## Mo₂SSe₃ (space group P3m1)
PBE0@PBE results
calculated band gap: 1.59 eV

## GaFe₃N (space group Pm3̄m)
LAK results
remark: doubtful: a missing or small moment may come from starting with too little spin, or none
volume: 10.5 Å³ per atom

## CuPt-ordered AlInP₂ (space group R3m), under an applied pressure of 2 GPa
PBE+D3(BJ) results
calculated band gap: 1.34 eV
experimental value: In0.5Al0.5P (zincblende random alloy, F-43m): smallest direct gap = 2.6 eV (film, low-temperature optical absorption)

## Ti₂Cl₃I₃ (space group Amm2), [100] axis strained uniaxially by -0.5%
PBE+D3(BJ) results
lattice constant a: 5.888 Å
lattice constant b: 11.61 Å
lattice constant c: 6.886 Å
density: 4.111 g/cm³
mean distance to the nearest neighbour: 2.547 Å
shortest distance from Ti to its first shell of neighbours: 2.420 Å

## YTaO4 (space group Cmmm), on the lattice of ScTaO4
r2SCAN0 results
calculated band gap: 5.53 eV
experimental value: unstrained YTaO4 (phase not stated): optical gap = 5.2 eV (luminescence excitation spectrum)

## WTiO₅ (space group Amm2), +1.2% isotropic strain within the (010) plane
PET-OMAD-S (machine-learned potential) results
energy relative to the unstrained cell: 4.860 meV/atom
mean in-plane stress, positive in tension: 5.043 GPa

## YPd3N2I2 (space group Cc), -4.5% biaxial strain in the (001) plane
DFT-PBE results
volume: 21.9 Å³ per atom

## Ni₃Y₂AsCl (space group R3m)
DFT-PBEsol results
density of states within about 0.2 eV of the Fermi level: 0.538 states/eV per atom

## TiF₂Br₂ (space group Cmmm)
PBE+D3(BJ) results
lattice constant a: 3.910 Å
lattice constant b: 16.02 Å
lattice constant c: 3.905 Å
density: 3.336 g/cm³
mean distance to the nearest neighbour: 2.134 Å
shortest distance from Br to its first shell of neighbours: 2.405 Å

## SnZnO₃ (space group R32)
DFT-PBEsol results
formation energy: -1.58 eV per atom

## Cd₅S₂SeTe₂ (space group I4̄m2), [001] axis strained uniaxially by +1.2%
AM05 results
volume: 29.6 Å³ per atom

## Ge₃C (space group P3̄m1)
PET-MAD-S 1.6 (machine-learned potential) results
remark: without LO-TO splitting
highest zone-center phonon: 665 cm⁻¹

## HfZrSn2S8 (space group Pm), -1% biaxial strain in the (001) plane
PBE+D3(BJ) results
lattice constant a: 8.467 Å
lattice constant b: 3.604 Å
lattice constant c: 8.719 Å
density: 4.786 g/cm³
mean distance to the nearest neighbour: 2.537 Å
shortest distance from S to its first shell of neighbours: 2.508 Å

## NiIrSi₂ (space group Pmn2₁)
DFT-PBEsol results
density of states within about 0.2 eV of the Fermi level: 0.170 states/eV per atom

## Cr₃WO₈ (space group Cmmm), +1.6% equibiaxial strain in (001), other strain components zero
DFT-PBEsol results
mean distance to the nearest neighbour: 1.925 Å
shortest distance from Cr to its first shell of neighbours: 1.908 Å
longest distance from Cr to its first shell of neighbours: 1.989 Å

## 2H-SiC, +3% isotropic strain within the (0001) plane
DFT-PBE results
static dielectric constant: 10.9
experimental value: unstrained SiC (phase not stated): static permittivity = 10 (at high frequency)

## NiRu₃ (space group P6̄m2)
DFT-PBE results
lattice constant a: 2.697 Å
lattice constant c: 8.380 Å
density: 11.38 g/cm³
mean distance to the nearest neighbour: 2.604 Å
shortest distance from Ni to its first shell of neighbours: 2.597 Å
longest distance from Ni to its first shell of neighbours: 2.697 Å

## Si₅Ge₃ (space group P4̄3m), under an applied pressure of 0.5 GPa
GW (G₀W₀@PBE) results
calculated band gap: 0.90 eV

## BiCuF₄ (space group R3̄m)
LAK results
volume: 14.4 Å³ per atom

## GeSiC₂ (space group P6̄m2), [0001] axis strained uniaxially by -1%
PBE+D3(BJ) results
lattice constant a: 3.161 Å
lattice constant c: 6.621 Å
density: 3.615 g/cm³
mean distance to the nearest neighbour: 1.825 Å
shortest distance from Si to its first shell of neighbours: 1.825 Å
longest distance from Si to its first shell of neighbours: 1.825 Å

## MoIrO₅ (space group Amm2), -1.2% isotropic strain within the (001) plane
rSCAN results
calculated band gap: 0.00 eV

## SnPbSr₂O₆ (space group Fm3̄m), using the Sr₂TiSnO₆ cell parameters
DFT-PBEsol results
remark: doubtful
hole mass (harmonic mean over directions): 0.514 m_e

## Ni2Ti2O7 (space group C2/m)
DFT-r2SCAN results
calculated gap between filled and empty bands at the mesh's k-points, which can be wider than the band gap (0 if under 0.1 eV): 0.32 eV

## antifluorite Be₂C
HSE06@PBE results
calculated band gap: 1.91 eV